{"formula": "Sc3AlN4", "sg": "C2/m", "case": "at 6 GPa", "xc": "r2SCAN meta-GGA", "theoretical band gap [eV]": 0.65}
{"formula": "h-boron nitride", "sg": "P63/mmc, No. 194", "case": "at 0.5 GPa", "xc": "rev-vdW-DF2", "change in volume [%]": -1.376}
{"formula": "macedonite (lead titanate)", "xc": "GW (G₀W₀@LDA)", "theoretical band gap [eV]": 3.19}
{"formula": "cubic rubidium calcium bromide", "xc": "WC", "hole mass (harmonic mean over directions) [m_e]": 1.320}
{"formula": "V3Si4As2", "sg": "C222, No. 21", "xc": "DFT-LDA", "density of states within about 0.2 eV of the Fermi level [states/eV per atom]": 0.401}
{"formula": "NaFeSe2", "sg": "C2221, No. 20", "xc": "DFT-LDA", "net moment [μB/atom]": 0.00}
{"formula": "cubic cesium tin bromide", "sg": "Pm-3m, No. 221", "case": "uniaxial strain ε = +2% along [110]", "xc": "PET-OMat-S (machine-learned potential)", "lowest optical phonon at the zone centre (negative if imaginary) [cm⁻¹]": -27.34}
{"formula": "Ag4CuInSn2", "sg": "Pm", "xc": "DFT (PBEsol)", "density of states within about 0.2 eV of the Fermi level [states/eV per atom]": 0.304}
{"formula": "Ga3Al2Sb5", "sg": "I-4m2", "xc": "DFT-LDA", "remark": "doubtful: the gap is so narrow that the bands may be crossed or inverted", "theoretical band gap [eV]": 0.04, "expt.": "Al0.4Ga0.6Sb (alloy, F-43m): band gap 1.16 eV (300 K, cast ingot, p-type 8.6e17 to 2.8e18 cm-3, optical)"}
{"formula": "CsKNO8I", "sg": "I-4m2", "case": "-1.2% uniaxial strain along [110]", "xc": "DFT (PBE)", "lattice constant a [Å]": 5.826, "lattice constant c [Å]": 13.80, "density [g/cm³]": 3.128, "mean distance to the nearest neighbour [Å]": 1.818, "shortest distance from Cs to its first shell of neighbours [Å]": 3.223, "longest distance from Cs to its first shell of neighbours [Å]": 3.431}
{"formula": "iridium oxide (IrO2)", "sg": "Pa-3, No. 205", "xc": "DFT (PBEsol)", "volume [Å³/atom]": 9.6, "expt.": "IrO2 (P42/mnm): volume 10.68 Å³/atom (diffraction)"}
{"formula": "In2GaAlSe6", "sg": "P-6m2, No. 187", "xc": "PBE+D4", "volume [Å³/atom]": 24.5}
{"formula": "Bi2FeAlO6", "sg": "I4/m, No. 87", "xc": "LAK", "remark": "doubtful: it includes the strain energy of another functional's geometry", "energy of formation [eV/atom]": -1.69}
{"formula": "KLaZr2O6", "sg": "Amm2, No. 38", "xc": "DFT (PBE)", "remark": "doubtful", "energy of formation [eV/atom]": -3.22}
{"formula": "ZrS2", "sg": "Pca21", "xc": "DFT (PBEsol)", "energy of formation [eV/atom]": -1.53, "expt.": "ZrS2 (P-3m1): formation enthalpy -576.9 kJ/mol (at 298 K)"}
{"formula": "dhcp aluminum", "case": "at 6 GPa", "xc": "r2SCAN meta-GGA", "density of states within about 0.2 eV of the Fermi level [states/eV per atom]": 0.346, "mean Fermi velocity [10⁵ m/s]": 13.65}
{"formula": "FeCoO3", "sg": "R-3, No. 148", "xc": "PET-OMat-S (machine-learned potential)", "lowest optical phonon at the zone centre (negative if imaginary) [cm⁻¹]": 189.2}
{"formula": "Ta3Nb3V2N8", "sg": "P3m1, No. 156", "xc": "revTPSS", "density of states within about 0.4 eV of the Fermi level [states/eV per atom]": 0.123}
{"formula": "germanium selenide (GeSe)", "case": "two-dimensional crystal, uniaxial strain of -1% in the sheet plane, transverse to the shortest primitive vector", "xc": "PET-OMAD-S (machine-learned potential)", "energy relative to the unstrained cell [meV/atom]": 0.231, "uniaxial stress, positive in tension [N/m]": -0.183}
{"formula": "wolframite-type ScTaO4", "sg": "P2/c", "xc": "RPBE", "theoretical smallest direct gap [eV]": 4.106}
{"formula": "Cd2SSe", "sg": "P3m1", "xc": "DFT (PBE)", "energy of formation [eV/atom]": -0.64}
{"formula": "CaPdCdGa2", "sg": "P4/nmm, No. 129", "xc": "MACE-MPA-0 (machine-learned potential)", "bulk modulus [GPa]": 52}
{"formula": "In4N3Sb", "sg": "Pmm2, No. 25", "case": "with the lattice vectors of In4N3As", "xc": "r2SCAN+D3(BJ)", "theoretical band gap [eV]": 0.00}
{"formula": "half-Heusler lithium zinc phosphide", "case": "with the lattice vectors of LiZnAs", "xc": "DFT-LDA", "lowest optical phonon at the zone centre (negative if imaginary) [cm⁻¹]": 203.2}
{"formula": "ScInAl2O6", "sg": "R3, No. 146", "case": "-3% (0001) biaxial strain", "xc": "DFT (PBE)", "remark": "doubtful", "hole mass (harmonic mean over directions) [m_e]": 1.520}
{"formula": "EuZn2CSe", "sg": "P3m1, No. 156", "case": "-1% (0001) biaxial strain", "xc": "DFT (PBE)", "strain normal to the (0001) plane [%]": 0.719}
{"formula": "KBiHfTiO6", "sg": "F-43m, No. 216", "xc": "DFT (PBEsol)", "lowest optical phonon at the zone centre (negative if imaginary) [cm⁻¹]": -261.6}
{"formula": "GaAlAs2", "sg": "P3m1, No. 156", "case": "+2% (0001) biaxial strain", "xc": "SevenNet-0+D3(BJ) (machine-learned potential)", "volume [Å³/atom]": 23.5}
{"formula": "stannite Cu2HgSiTe4", "sg": "I-42m", "xc": "MACE-MPA-0+D3(BJ) (machine-learned potential)", "bulk modulus [GPa]": 53}
{"formula": "Ag3BSe3", "sg": "R-3c, No. 167", "xc": "HSEsol", "theoretical smallest direct gap [eV]": 0.828}
{"formula": "ScGe2SbSe5", "case": "two-dimensional crystal, biaxially strained in plane by +3%", "xc": "HSE06 hybrid DFT", "theoretical smallest direct gap [eV]": 0.947}
{"formula": "In3Al3As2Sb4", "sg": "P3m1, No. 156", "xc": "r2SCAN meta-GGA", "volume [Å³/atom]": 30.0}